Calculated properties

| crystal | symmetry | case | experiment | theory | result |
|---|---|---|---|---|---|
| rutile magnesium fluoride | P4$_2$/mnm, #136 | same cell size and shape as CoF$_2$ | unstrained MgF2 (P42/mnm): shear modulus 54.7 GPa, Young's modulus 115 GPa, C11 138 GPa (single crystal), C12 88 GPa (single crystal), C13 62 GPa (single crystal) | r2SCAN meta-GGA | Hill-averaged shear modulus G$_H$ 51.08 GPa; isotropic Young's modulus in the Voigt–Reuss–Hill (VRH) scheme 126.1 GPa; C$_{11}$ 119.0 GPa; C$_{12}$ 67.49 GPa; C$_{13}$ 44.36 GPa |
| TiTaSi$_2$ | Pmmm, #47 | - | - | PW91 | volume per atom 15.3 Å³ per atom |
| Sr2PbO4 | Pbam | - | band gap 1.75 eV (orthorhombic Pbam, powder, 300 K, UV-Vis diffuse reflectance) | GGA-PBEsol | calculated lowest direct bandgap 1.656 eV |
| ordered Hf$_{0.25}$Zr$_{0.75}$O$_2$ | P-4m2, #115 | - | - | PW91 | calculated lowest direct bandgap 3.841 eV |